{"formula": "Mn5Nb4Ti", "sg": "P4/mmm, tetragonal", "xc": "DFT-r2SCAN", "electron-phonon resistivity at 300 K [μΩ-cm]": 6}
{"formula": "Sn2Cu2Sr", "sg": "C2/m, monoclinic", "xc": "DFT-r2SCAN", "electron-phonon resistivity at 300 K [μΩ-cm]": 19}
{"formula": "Sr2PdPt3Al4", "sg": "P-4m2", "xc": "PBEsol+SOC", "electron-phonon resistivity at 300 K [μΩ-cm]": 28}
{"formula": "Ni2LaP2", "sg": "I4/mmm, tetragonal", "measured": "resistivity = 152 μΩ cm (polycrystal, 300 K, four-probe ac)", "xc": "DFT-r2SCAN", "electron-phonon resistivity at 300 K [μΩ-cm]": 41}
{"formula": "D022 Ni3Ta", "xc": "DFT-r2SCAN", "electron-phonon resistivity at 300 K [μΩ-cm]": 10}
{"formula": "Heusler Cu2HfAl", "sg": "Fm-3m", "xc": "PBEsol+SOC", "electron-phonon resistivity at 300 K [μΩ-cm]": 14}
{"formula": "Sn2Se3 (tin sesquiselenide)", "sg": "P-3m1, trigonal", "xc": "DFT-r2SCAN", "electron-phonon resistivity at 300 K [μΩ-cm]": 120}
{"formula": "In3IrRhZr3", "sg": "P-6, hexagonal", "xc": "PBEsol+SOC", "electron-phonon resistivity at 300 K [μΩ-cm]": 38}
{"formula": "beta-SnLi", "measured": "SnLi (P2/m): resistivity = 30.1 μΩ cm (323 K, electrical conductivity)", "xc": "DFT-r2SCAN", "electron-phonon resistivity at 300 K [μΩ-cm]": 21}
{"formula": "CuTi4S8", "sg": "F-43m", "xc": "DFT-r2SCAN", "electron-phonon resistivity at 300 K [μΩ-cm]": 130}
{"formula": "Nb2Ge", "sg": "I4/mcm", "xc": "DFT-r2SCAN", "electron-phonon resistivity at 300 K [μΩ-cm]": 64}
{"formula": "Zn2Ca", "sg": "Imma, orthorhombic", "xc": "DFT-r2SCAN", "electron-phonon resistivity at 300 K [μΩ-cm]": 21}
{"formula": "Nb15Hf", "sg": "Pm-3m, cubic", "xc": "DFT-r2SCAN", "electron-phonon resistivity at 300 K [μΩ-cm]": 35}
{"formula": "C15 Pt2Sr", "xc": "PBEsol+SOC", "electron-phonon resistivity at 300 K [μΩ-cm]": 31}
{"formula": "Al2Rh3Ta", "sg": "P4/mmm, tetragonal", "xc": "PBEsol+SOC", "electron-phonon resistivity at 300 K [μΩ-cm]": 9}
{"formula": "CsCl-type TlLa", "xc": "PBEsol+SOC", "electron-phonon resistivity at 300 K [μΩ-cm]": 67}